First-principles data

Measurements on HgTe (F-43m) find a volume of 34.01 Å³/atom (diffraction). PBE+D3(BJ) predicts that wurtzite HgTe in P63mc has an atomic volume of 35.1 Å3/atom.